First-principles data

## Ru2GaV (No. 123)
r²SCAN results
volume: 13.4 Å³/atom

## InCuPdHf (No. 216), +1.5% biaxial strain parallel to (110)
HSE results
calculated E_gap: 0.00 eV

## Pt5Hf (No. 65)
HSE12s results
minimum optical phonon frequency ω_min at the Γ point (imaginary modes negative): 94.48 cm-1

## Co2Mo (No. 63)
HISS+SOC results
calculated E_gap: 0.00 eV

## ZnNi3Si2 (No. 191)
GGA-PBEsol results
near-Fermi-level density of states (DOS, window half-width ≈ 0.2 eV): 0.451 states/eV per atom
Hill-averaged shear modulus G_H: 89.82 GPa
polycrystalline Young's modulus (Hill): 229.5 GPa
elastic constant C11: 279.4 GPa
elastic constant C12: 118.4 GPa
elastic constant C13: 101.0 GPa

## Co5Rh (No. 123)
SevenNet-l3i5 (machine-learned potential) results
elastic constant C44: 144.3 GPa
ν_H: 0.352
polycrystalline P-wave velocity: 5.806 km s⁻¹
polycrystalline transverse sound velocity: 2.775 km s⁻¹
Debye temperature from elastic wave velocities: 412.4 K

## RhRuLa2Ge2 (No. 115)
PET-OMat-S (machine-learned potential) results
minimum optical phonon frequency ω_min at the Γ point (imaginary modes negative): 91.07 cm-1

## PtAuMoTa (No. 47)
SCAN+rVV10 results
volume: 15.6 Å³/atom

## GaInP2 (No. 8)
MACE-MPA-0 (machine-learned potential) results
minimum optical phonon frequency ω_min at the Γ point (imaginary modes negative): 61.99 cm-1

## NbTaSn2O7 (No. 8)
r²SCAN results
unit cell dimension a: 8.096 Å
cell length b: 7.027 Å
unit-cell edge length c: 5.479 Å
crystallographic density D_x: 6.656 g/cm^3
avg. NN distance r_NN: 1.934 Å
β angle of the conventional unit cell: 93.85 deg

## AlInSc6N8 (No. 160)
GGA-PBEsol results
volume: 11.0 Å³/atom

## rhombohedral lanthanum aluminate (No. 167), -1% uniaxial deformation along [11-20]
HSE results
calculated E_gap: 4.81 eV
experimental value: unstrained LaAlO3 (R-3c): band gap = 5.6 eV (single crystal, optical measurement)

## PdTiGe (No. 189)
rev-vdW-DF2 results
volume: 15.6 Å³/atom
experimental value: volume = 15.52 Å³/atom (293 K, diffraction)

## BiCa2ScO6 (No. 146)
r²SCAN+D3(BJ)-ATM results
m_e*: 0.90 m_0

## Rb3At2IBr3Cl3 (No. 8)
PET-MAD-S 1.6+D3(BJ) (machine-learned potential) results
volume: 35.5 Å³/atom

## Mg2ScPd2 (C2/m)
HSE results
E_f: -0.74 eV atom⁻¹

## SnMgSe3 (No. 148)
HSE results
calculated E_g (direct): 1.087 eV

## La2Ba2O5 (No. 12), lattice parameters set to Ba2Y2O5 values
GGA-PBEsol results
remark: without LO-TO splitting
maximum zone-center phonon frequency (no LO-TO splitting): 550 cm-1

## Zn2C (No. 194), lattice parameters set to Al2C values
r²SCAN results
minimum optical phonon frequency ω_min at the Γ point (imaginary modes negative): 23.16 cm-1

## Sn2SiGe2 (No. 160)
GGA-PBEsol results
E_f: 0.08 eV atom⁻¹

## CdSnSeTe (R-3m)
AM05+U+SOC results
near-Fermi-level density of states (DOS, window half-width ≈ 0.2 eV): 0.128 states/eV per atom

## VNbZrN3 (No. 182)
MACE-MPA-0 (machine-learned potential) results
remark: without LO-TO splitting
maximum zone-center phonon frequency (no LO-TO splitting): 492 cm-1

## HgTl2PbCl4 (C2/m)
GW (G₀W₀@HSE06) results
calculated E_g (direct): 4.039 eV

## Sn2ZrTe6 (No. 162)
r²SCAN+rVV10 results
remark: doubtful: it relaxed to a cell whose proportions differ from the given one's by over 8%
elastic constant C33: 30.55 GPa
elastic constant C44: 3.34 GPa
ν_H: 0.384

## AlB2N2P (No. 119)
GGA-PBEsol results
calculated E_g (direct): 1.075 eV

## BaPt2Ga2 (I4/mmm), on the lattice of BaAu2Ga2
HSE results
calculated E_gap: 0.00 eV

## Zn3BeS4 (No. 215)
r²SCAN results
calculated E_g (direct): 3.408 eV

## CsCl-type rhodium aluminide, -2% biaxial strain parallel to (111)
LDA results
volume: 12.6 Å³/atom

## V2H (divanadium hydride) (No. 141)
LDA results
near-Fermi-level density of states (DOS, window half-width ≈ 0.4 eV): 0.703 states/eV per atom

## InTi (No. 11)
r²SCAN results
electron-phonon resistivity at 300 K: 37.8 μΩ cm

## Zn2HfO4 (C2/m)
r²SCAN+D3(BJ)-ATM results
E_f: -2.51 eV atom⁻¹

## AlFeMnMo (No. 99)
r²SCAN results
volume: 12.4 Å³/atom